Calculated properties

DFT-r2SCAN run on ZrNi2Si2 (I4/mmm), vanadium at the Zr position, substitution level 1/5 finished: density of states N(E) averaged over approximately EF ± 0.4 eV = 0.573 states/eV per atom, spin polarisation in the vicinity of the Fermi level = 0.65 %, net spin magnetisation per cell = 1.341 Bohr magnetons, largest local magnetic moment (spin contribution) = 2.062 Bohr magnetons
rev-vdW-DF2 run on PtTe2 (P-3m1), Zn substituting for Pt, 1 in 9 (remark: doubtful: it includes the strain energy of another functional's geometry) finished: substitution energy = 0.6 eV
HLE17 run on GaAl5 (P-3m1) finished: calculated band gap Eg = 0.0 eV
DFT-PBEsol run on Sc4ZrAg5 (P4/mmm) finished: lowest zone-centre optic mode frequency (negative when imaginary) = 49.42 cm⁻¹
SOGGA run on CaTaNO2 (I4/mcm), (100)-oriented surface, 5.4 Å thick layer (remark: doubtful: it includes the strain energy of another functional's geometry) finished: surface formation energy = 1.2 J/m2
DFT-PBEsol run on CoNi2Au3Sn6 (C2/m), (100)-oriented surface, 19.0 Å thick layer finished: work function Φ = 4.6 eV
r2SCAN+rVV10 run on ordered MoBr3.5Cl0.5 (Cm) finished: calculated band gap Eg = 0.0 eV
DFT-r2SCAN run on ScTiCo2 (P4/mmm), Y substituting for Sc, 1 in 8 (remark: doubtful) finished: substitution energy = 0.9 eV
optB88-vdW run on A15 Nb3Rh, W(Nb) defect, x_W = 4.17% finished: density of states N(E) averaged over approximately EF ± 0.4 eV = 0.965 states/eV per atom
rev-vdW-DF2 run on YTiNbIr2 (I-4m2), (100)-oriented surface, 8.6 Å thick layer finished: density of states N(E) averaged over approximately EF ± 0.2 eV = 1.002 states/eV per atom
WC run on CaPd4Al6 (P-6m2), Ni substituting for Pd (9-fold site), 1 in 12 finished: density of states N(E) averaged over approximately EF ± 0.4 eV = 0.350 states/eV per atom
r2SCAN+rVV10 run on CoFeNiO4 (Imma), neutral O vacancy (next to 1 Co, 1 Fe and 2 Ni), 28-atom cell, from the pure elements (remark: doubtful: it includes the strain energy of another functional's geometry) finished: energy of formation = 5.2 eV
r2SCAN+D3(BJ)+SOC run on Sr3Au4Al2 (C2/m), Ag substituting for Au (3-fold site), 1 in 12 (remark: doubtful: it includes the strain energy of another functional's geometry) finished: substitution energy = 1.1 eV
DFT-PBEsol run on AuSb (Fm-3m), Ar(i)^{×} defect, Sb-rich case, periodic cell with 32 atoms (remark: doubtful: the cells may differ in a second way, such as a distortion that only some of them made, so their differences needn't come from the stated change) finished: energy of formation = 2.7 eV
DFT (LDA) run on 3R-copper gallium oxide, (10-10)-oriented surface, 4.3 Å thick layer (remark: doubtful: it includes the strain energy of another functional's geometry) finished: surface formation energy = 2.0 J/m2
DFT-r2SCAN run on CoPt7 (Fm-3m), Mn(Co) defect, substitution level 1/4 (remark: doubtful) finished: substitution energy = -1.5 eV
DFT (LDA) run on A15 Nb3In, Bi(Nb) defect, substitution level 1/24 finished: density of states N(E) averaged over approximately EF ± 0.4 eV = 1.058 states/eV per atom
DFT-HSE06 run on WP2 (Cmc21), Al substituting for W, 25% Al finished: density of states N(E) averaged over approximately EF ± 0.4 eV = 0.220 states/eV per atom
PBEsol+DMFT run on HfZr3TiN5 (I4mm) finished: maximum long-time d-shell magnetic moment in the paramagnetic phase = 0.147 Bohr magnetons, max. instantaneous d moment = 1.441 Bohr magnetons
SevenNet-l3i5 (machine-learned potential) run on ordered Sn0.125Ge0.75Si0.125 (I-4), As(Ge) defect (site 2 of 3), substitution level 1/24 finished: substitution energy = 0.2 eV
DFT-r2SCAN run on Bi2Sb2S3Te3, V(Bi)^{×} defect in a sheet, cell size N_atoms = 20 (remark: doubtful: the moment doesn't fit the electron count, so bands are partly filled on this k-mesh) finished: calculated max. energy gap near EF = 0.864 eV, calculated ε(lowest unoccupied) − ε(highest occupied) = 0.000 eV
DFT-PBEsol run on Pt2Au19Cu14 (R-3), two widely spaced dopants (remark: doubtful) finished: pair interaction energy (negative = attractive) = 0.033 eV
AM05 run on scheelite-type LuVO4 (I41/a), (101) surface, 4.5 Å film finished: calculated smallest direct gap = 3.674 eV; vs observed: bulk LuVO4 (I41/amd): band gap 3.79 eV (normal-incidence reflectance maximum)
PET-OMat-S (machine-learned potential) run on Ti2FeIr (Fm-3m), Ni substituting for Fe, 1 in 8 finished: substitution energy = 0.1 eV